crystal	symmetry	system	method	result	measured
TaO2F	P42/mmc	at 4.5 GPa	HSE06@PBE	calculated smallest valence-to-conduction band gap at the same k-point 4.414 eV	TaO2F (perovskite-type with empty A site, Pm-3m) at ambient pressure: band gap 4.1 eV (powder, diffuse reflectance)
NiW	P4/mmm	(001) in-plane biaxial strain of -0.8%	r2SCAN	cell parameter a 2.633 Å; unit-cell edge length c 3.765 Å; calculated density 15.44 g/cm³; mean nearest-neighbour distance 2.633 Å; shortest Ni–neighbor distance in the first coordination shell 2.633 Å; first-shell Ni bond distance (max.) 2.647 Å	-